Computed values

Formula & Space group & System & Theory & Remark & Result & experiment \\
\hline
HfTi$_{2}$N$_{3}$ & P2/m, No. 10 & O$_{N}$ defect (site 4 of 4), substitution level 1/12 & DFT (PBE) & - & substitution energy -1.5 eV & - \\
WSeTe & P6$_{3}$mc, No. 186 & - & rVV10 & - & volume 24 Å³ per atom & - \\
ScAlN2 & P3m1 & - & DFT (PBEsol) & - & theoretical widest gap near the Fermi level 3.263 eV; theoretical gap between filled and empty levels 3.263 eV & - \\
Co$_{3}$Ni & P4/mmm, No. 123 & - & vdW-DF-cx & - & volume 10 Å³ per atom & - \\
Cd$_{3}$HgZnTe$_{5}$ (010) & Cm, No. 8 & film 4.5 angstroms in thickness & DFT (PBEsol) & - & electron affinity 3.4 eV & - \\
Mg$_{2}$BiSb$_{3}$O$_{12}$ & Cmm2, No. 35 & V$_{O}^{0}$ defect (site 2 of 6), 36-atom supercell, elemental reference states & r2SCAN meta-GGA & - & formation energy 4.0 eV & - \\
CoPtGeSi & Pmn2$_{1}$, No. 31 & - & r2SCAN meta-GGA & - & volume 14 Å³ per atom & - \\
Co$_{3}$Si (0001) & P6$_{3}$/mmc, No. 194 & film 7.9 angstroms in thickness & MACE-MPA-0 (machine-learned potential) & - & surface energy 2.1 J/m² & - \\
Pd$_{4}$SeO$_{3}$ & I$\bar{4}$2m, No. 121 & - & DFT (PBEsol) & - & theoretical band gap 0.0 eV & - \\
IGZO (InGaZnO$_{4}$) & R3m, No. 160 & V$_{O}^{0}$ defect (next to 3 In and 1 Zn), 28 atoms per supercell & DFT (PBEsol) & - & theoretical widest gap near the Fermi level 1.036 eV; theoretical gap between filled and empty levels 1.036 eV & undoped InGaZnO4 (R-3m): band gap = 3.5 eV (single crystal) \\
PdSeS & P2$_{1}$/c, No. 14 & Pd$_{Se}^{0}$ defect, 24-atom supercell, elemental reference states & optB88-vdW & doubtful: it includes the strain energy of another functional's geometry & formation energy 1.2 eV & - \\
CdZnTe$_{2}$ & P3m1, No. 156 & Li$_{Cd}$ defect, 11.1% Li doping, -0.5% biaxial strain in the (0001) plane & DFT (PBE) & - & lattice constant a 4.474 Å; lattice constant c 7.474 Å; mean distance from the doped site to its 4 nearest neighbours 2.710 Å; change in volume per atom -0.380 % & - \\
PbZnS$_{2}$ (010) & Cm, No. 8 & film 7.6 angstroms in thickness & DFT (PBEsol) & doubtful: the cells may differ in a second way, such as a distortion that only some of them made, so their differences needn't come from the stated change & ionization potential 5.3 eV & - \\
Cr2Te3 & R-3 & - & revPBE & - & net magnetic moment 1.2 μB per atom & CrTe1.5 (alloy, P-31c): saturation moment per atom = 0.72 μB (5 K, magnetisation isotherm) \\
CdZn7S8 & P3m1 & P substituting for S (site 3 of 8), 4.17% P & DFT (PBE) & doubtful & net spin moment of the cell 0.128 μB; largest spin moment on one atom 0.023 μB & - \\
GaAl$_{3}$ (100) & P2$_{1}$/m, No. 11 & film 19.9 angstroms in thickness & DFT (PBEsol) & - & density of states within about 0.2 eV of the Fermi level 0.395 states/eV per atom & - \\
D022-TiGa3 & I4/mmm & - & PET-OMat-S (machine-learned potential) & - & volume 16 Å³ per atom & volume = 15.67 Å³/atom (diffraction) \\
W$_{2}$PN$_{3}$ & Cm, No. 8 & - & r2SCAN meta-GGA & - & shear modulus (Hill average) 168.1 GPa; Young's modulus (Hill average) 424.5 GPa; highest zone-centre vibration of the computed cell 1050 cm⁻¹; energy of mixing from WN2 and WP2 in the P-6m2 structure 123.9 meV/atom; Poisson's ratio (Hill average) 0.263; longitudinal speed of sound in a polycrystal 6.867 km/s & - \\
Al2BP3 & I-4m2 & neutral P interstitial, 30-atom cell & DFT (PBEsol) & - & net spin moment of the cell 0.926 μB; largest spin moment on one atom 0.177 μB & - \\
GaAlN$_{2}$ & R3m, No. 160 & - & PBE0@PBE & - & theoretical widest gap near the Fermi level 4.469 eV; theoretical gap between filled and empty levels 4.469 eV & - \\
rock-salt lithium chloride (001) & - & film 12.7 angstroms in thickness & DFT (PBEsol) & doubtful & shortest distance between two atoms 2.438 Å & - \\
Cu3Al & Pmmn & (100) surface, 8.5 Å film & PBEsol+D3(BJ) & doubtful: it includes the strain energy of another functional's geometry & surface energy 2.3 J/m² & - \\
IrPdGe (100) & P4/nmm, No. 129 & film 9.6 angstroms in thickness & SevenNet-l3i5 (machine-learned potential) & - & surface energy 1.3 J/m² & - \\
ZrMoS$_{3}$Te & P3m1, No. 156 & - & PBE+D3(BJ) & - & lattice constant a 3.321 Å; lattice constant c 12.82 Å & - \\
quartz-type germanium dioxide & - & - & DFT (PBEsol) & - & mean electronic relative permittivity 3.176; long-wavelength refractive index (mean over directions) 1.782; birefringence (extraordinary less ordinary index) 0.033 & refractive index = 1.735 (quartz), size of the birefringence = 0.04 (hexagonal); GeO2 (P42/mnm): electronic permittivity = 4.1 (in the basal plane) \\
magnesium cobalt sulfide (MgCo$_{2}$S$_{4}$) & Fd$\bar{3}$m, No. 227 & As$_{S}$ defect, substitution level 1/16 & DFT-LDA & doubtful: it includes the strain energy of another functional's geometry & substitution energy 1.8 eV & - \\
silica (SiO$_{2}$) & I$\bar{4}$, No. 82 & - & DFT-LDA & - & lattice constant a 8.706 Å; lattice constant c 4.964 Å; density 2.121 g/cm³; mean distance to the nearest neighbour 1.618 Å; shortest distance between two atoms 1.616 Å & SiO2 (amorphous, fused quartz fiber): density = 2.2 g/cm³ \\
copper chromium disulfide (CuCrS$_{2}$) & R3m, No. 160 & As$_{S}$ defect (4-fold site), substitution level 1/14 & DFT (PBEsol) & - & lattice constant a 3.472 Å; lattice constant c 18.14 Å; mean distance from the doped site to its 4 nearest neighbours 2.365 Å; change in volume per atom 0.674 % & - \\
Al$_{4}$SbAs$_{2}$P & P$\bar{4}$2m, No. 111 & - & DFT (PBE) & - & density 3.495 g/cm³; mean distance to the nearest neighbour 2.473 Å; lattice constant a 5.801 Å; lattice constant c 5.796 Å; mean distance from Sb to its 4 nearest neighbours 2.618 Å; mean distance from As to its 4 nearest neighbours 2.500 Å & - \\
CuBiOTe (100) & P4/nmm, No. 129 & film 8.0 angstroms in thickness & PBE+D3(BJ) & doubtful: the gap is so narrow that the bands may be crossed or inverted & theoretical smallest direct gap 0.283 eV & - \\
Ta$_{2}$CN & P3m1, No. 156 & - & r2SCAN+D3(BJ) & - & density of states within about 0.4 eV of the Fermi level 0.492 states/eV per atom & - \\
Al$_{4}$P$_{2}$AsSb & R3m, No. 160 & - & r2SCAN+D3(BJ) & - & theoretical band gap 0.6 eV & - \\